At the PBEsol level, the (001) surface of Sc2TiO5 (Cmcm) (20.0 Å film) shows a computed minimum vertical band gap of 3.360 eV.
Experimentally, bulk BaCeO3 (Pnma) has a band gap of 4.1 eV (optical absorption). According to HSE06, a (11-20)-oriented surface of rhombohedral barium cerate (R-3c, no. 167) (9.4 Å film) has a computed minimum vertical band gap of 4.032 eV.